DFT results

compound	space group	system	theory	remark	result	experiment
In8P4As3Sb	#8	neutral In vacancy (V_In) (site 6 of 8), 32-atom simulation cell	HSE06	doubtful: the run may have ended in a false, metastable or unconverged electronic or spin state	calculated widest band gap in the vicinity of the Fermi level 0.484 eV; calculated energy gap between occupied and unoccupied states 0.000 eV	-
delafossite YCuO2	#166	Si substituting for O (Si_O), 12.5% Si-doped	HSE06	-	calculated widest band gap in the vicinity of the Fermi level 0.908 eV; calculated energy gap between occupied and unoccupied states 0.908 eV	undoped YCuO2 (phase not stated): optical gap = 3.5 eV
Pb2Cd6S3Se5	#8	N substituting for S (N_S) (site 2 of 3), substitution level 1/6	HSE06	-	calculated widest band gap in the vicinity of the Fermi level 0.608 eV; calculated energy gap between occupied and unoccupied states 0.000 eV	-
SrAg2S2	#164	Na substituting for Sr (Na_Sr), substitution level 1/9	HSE06	-	calculated widest band gap in the vicinity of the Fermi level 1.791 eV; calculated energy gap between occupied and unoccupied states 0.000 eV	-
TlI-type TlBr	-	-	MGGAC	-	calculated widest band gap in the vicinity of the Fermi level 2.485 eV; calculated energy gap between occupied and unoccupied states 2.485 eV	TlBr (CsCl type, Pm-3m): band gap = 2.68 eV (indirect)
La2MoO6	#14	Cr substituting for Mo (Cr_Mo), substitution level 1/4	HSE06	doubtful	calculated widest band gap in the vicinity of the Fermi level 2.369 eV	undoped La2MoO6 (I-42m): band gap = 3.65 eV (powder, absorption edge from reflection spectrum)
β-Lu2Si2O7	-	-	SCAN+rVV10	-	calculated widest band gap in the vicinity of the Fermi level 5.096 eV; calculated energy gap between occupied and unoccupied states 5.096 eV	optical gap = 7.15 eV (10 K, exciton peak in synchrotron VUV luminescence excitation)
Hf2WIrO8	#65	neutral O vacancy (V_O) (next to 2 Hf and 1 Ir), 24-atom simulation cell	HSE06	-	calculated widest band gap in the vicinity of the Fermi level 1.625 eV; calculated energy gap between occupied and unoccupied states 1.625 eV; total spin moment ms of the cell 2 Bohr magnetons; max. atomic spin moment ms 0.521 Bohr magnetons	-
HfSn2S3Se3	-	neutral S vacancy (V_S) (next to 1 Hf and 2 Sn) in a sheet, 27-atom simulation cell	r²SCAN	-	calculated widest band gap in the vicinity of the Fermi level 0.882 eV; calculated energy gap between occupied and unoccupied states 0.000 eV	-
Ba3ZrTi2O9	#38	S substituting for O (S_O) (next to 1 Ti), substitution level 1/18	r2SCAN+D3(BJ)-ATM	-	calculated widest band gap in the vicinity of the Fermi level 2.234 eV; calculated energy gap between occupied and unoccupied states 2.234 eV	-
Mg3HgS4	#65	neutral S-on-Hg antisite defect (S_Hg), 32-atom simulation cell	rMGGAC	-	calculated widest band gap in the vicinity of the Fermi level 0.987 eV; calculated energy gap between occupied and unoccupied states 0.987 eV	-
GaAl4B3P8	#8	-	HSEsol	-	calculated widest band gap in the vicinity of the Fermi level 1.394 eV; calculated energy gap between occupied and unoccupied states 1.394 eV	-
B6P2AsSb3	#156	-	PBEsol	-	calculated widest band gap in the vicinity of the Fermi level 0.248 eV; calculated energy gap between occupied and unoccupied states 0.248 eV	-
PdSe2O5	#15	Ag substituting for Pd (Ag_Pd), substitution level 1/4	HSE06	doubtful	calculated widest band gap in the vicinity of the Fermi level 1.828 eV	-
Pb3O4	#55	-	SCAN	-	calculated widest band gap in the vicinity of the Fermi level 1.248 eV; calculated energy gap between occupied and unoccupied states 1.248 eV	Pb3O4 (P42/mbc): band gap = 2.1 eV (diffuse reflectance spectroscopy)
hexagonal InGaO3	P63/mmc	Ir substituting for In, 1 in 8	DD-r2SCANH	doubtful	calculated widest band gap in the vicinity of the Fermi level 2.634 eV	undoped InGaO3 (β-Ga2O3 type, C2/m): band gap = 3.3 eV (approximate)
Sc2S3	#15	-	DD-r2SCANH	-	calculated widest band gap in the vicinity of the Fermi level 2.179 eV; calculated energy gap between occupied and unoccupied states 2.179 eV	Sc2S3 (Fddd): band gap = 2.8 eV
ScAlTiO5	#36	P substituting for O (P_O) (site 1 of 5), substitution level 1/30	PBEsol	-	calculated widest band gap in the vicinity of the Fermi level 0.808 eV; calculated energy gap between occupied and unoccupied states 0.808 eV	-
Cs3KS2	#115	-	HSE06	-	calculated widest band gap in the vicinity of the Fermi level 2.798 eV; calculated energy gap between occupied and unoccupied states 2.798 eV	-
Rb3Na2AuSb2	#166	Sn substituting for Sb (Sn_Sb), substitution level 1/8	HSE06	-	calculated widest band gap in the vicinity of the Fermi level 0.467 eV; total spin moment ms of the cell 1 Bohr magnetons; max. atomic spin moment ms 0.247 Bohr magnetons	-
NaLiSeO4	#82	N substituting for O (N_O), 25% N-doped	GW (G0W0@HSE06)	-	calculated widest band gap in the vicinity of the Fermi level 4.865 eV; calculated energy gap between occupied and unoccupied states 4.865 eV	-
CuSiO3	#51	-	SCAN0	not the ground state; doubtful	calculated widest band gap in the vicinity of the Fermi level 5.671 eV	CuSiO3 (dehydrated dioptase, R-3): band gap = 3.52 eV (powder, 300 K, UV-VIS reflectance)
Sr2RuAgO6	#146	-	HISS	-	calculated widest band gap in the vicinity of the Fermi level 1.611 eV; calculated energy gap between occupied and unoccupied states 1.611 eV; max. atomic spin moment ms 1.714 Bohr magnetons	-
BaZnP2O7	#2	Sr substituting for Ba (Sr_Ba), substitution level 1/4	PBEsol	doubtful: the cell isn't fully relaxed	calculated widest band gap in the vicinity of the Fermi level 4.520 eV; calculated energy gap between occupied and unoccupied states 4.520 eV	-